* silicon monotelluride (SiTe) [C2/m]: HSE calculated energy gap 0.0 eV [expt.: SiTe (amorphous): optical gap 1.24 eV (mobility edge to mobility edge transition, pump-probe reflectivity)]
* Lu$_{2}$CSe [R$\bar{3}$m]: r²SCAN calculated energy gap 0.0 eV
* Sr2Bi2O2Te3 [C2/m]: r²SCAN calculated energy gap 1.1 eV
* BST50 (BaSrTi$_{2}$O$_{6}$) [I4mm]: r²SCANh calculated energy gap 3.1 eV [expt.: BaSrTi2O6 (alloy, Pm-3m): band gap 3.46 eV (film, optical absorption edge)]
* AlI$_{3}$Cl$_{6}$ [P$\bar{1}$]: r²SCAN calculated energy gap 1.8 eV
* Zn8Ge4Si4BiP15 [P1]: r²SCANh calculated energy gap 1.6 eV
* Ta$_{2}$SbO$_{6}$F [Imma]: HSE calculated energy gap 3.3 eV
* La$_{2}$SbH$_{3}$ [C2/m]: HSE06 with spin-orbit coupling calculated energy gap 1.1 eV
* Ti$_{2}$CdC MAX phase: GGA-PBEsol calculated energy gap 0.0 eV
* Cd$_{4}$ZnSe$_{5}$ [R3m]: HSE calculated energy gap 1.6 eV
* Zr$_{3}$Rh [I$\bar{4}$2m], NM calculation: r²SCAN calculated energy gap 0.0 eV [expt.: Zr3Rh (phase not stated): band gap 0 eV (a metal, no gap)]
* TiSnO$_{4}$ [I4$_{1}$md]: HSE calculated energy gap 3.5 eV
* AgMg$_{2}$GaS$_{4}$ [Pmn2$_{1}$]: an optimally tuned hybrid with spin-orbit coupling calculated energy gap 4.2 eV
* calcium zirconate (CaZrO$_{3}$) [R3c]: G0W0 with spin-orbit coupling calculated energy gap 6.7 eV
* Cs2Zr(BO3)2 [R-3m]: HSE calculated energy gap 5.2 eV
* AgHg$_{2}$GaTe$_{4}$ [I$\bar{4}$2m]: HSE calculated energy gap 0.6 eV